At the DFT-HSE06 level, Ba3CaSe4 (space group Cmmm, No. 65) shows a mean atomic volume of 34 Å³ per atom.

According to DFT-r2SCAN, ScIn3Ga4O12 (space group C2/m, No. 12) has a mean atomic volume of 11 Å³ per atom.

According to PET-OMat-S (machine-learned potential), NiPtAl (space group Pnma) has a mean atomic volume of 13 Å³ per atom.

According to SevenNet-l3i5 (machine-learned potential), Ni2CuSb (space group Fm-3m) has a mean atomic volume of 13 Å³ per atom.

At the PET-MAD-S 1.6 (machine-learned potential) level, monoclinic ruthenium tetraphosphide shows a mean atomic volume of 16 Å³ per atom. Experiment gives RuP4 (P-1) a volume of 15.44 Å³/atom (diffraction).

At the r²SCAN+D3(BJ)-ATM level, Sn3Se4 (space group C2/m, No. 12) shows a mean atomic volume of 28 Å³ per atom.

According to DFT-HSE06, Mg2ZnO3 (space group Cmc2_1, No. 36) has a mean atomic volume of 12 Å³ per atom.

According to MACE-MPA-0 (machine-learned potential), Pd4CuAg (space group P-1) has a mean atomic volume of 15 Å³ per atom.

At the MACE-MPA-0 (machine-learned potential) level, Ta6Nb6PdPt3 (space group R3, No. 146) shows a mean atomic volume of 17 Å³ per atom.

At the MACE-MPA-0 (machine-learned potential) level, Fe6Co (space group I4/mmm, No. 139) shows a mean atomic volume of 12 Å³ per atom.

At the DFT-PBEsol level, Ir3RhP8 (space group P1, No. 1) shows a mean atomic volume of 15 Å³ per atom.

At the DFT-r2SCAN level, SrMgAg (space group Fmmm, No. 69) shows a mean atomic volume of 28 Å³ per atom.

At the DFT-PBEsol level, InAl4N5 (space group I-4) shows a mean atomic volume of 11 Å³ per atom.

According to DFT-PBEsol, FeCoNi4 (space group Pmm2, No. 25) has a mean atomic volume of 11 Å³ per atom.

According to PET-OMat-S (machine-learned potential), Ti3Ir (space group Immm, No. 71) has a mean atomic volume of 16 Å³ per atom. As measured, Ti3Ir (Pm-3n) has a volume of 15.64 Å³/atom (diffraction).

At the vdW-DF2 level, MgMn2Cl6 (space group C2/m, No. 12) (remark: not the ground state) shows a mean atomic volume of 24 Å³ per atom.